DFT results

We ran PBE on hexagonal rubidium auride (RbAu) [P63/mmc] and found that its atomic volume is 56.0 Å³ per atom. Experimentally, RbAu (Pm-3m) has a volume of 34.64 Å³/atom (diffraction).
We ran r²SCAN+rVV10 on monoclinic Rb3LiBe4As4 [Cm] and found that its formation enthalpy is -0.51 eV/atom.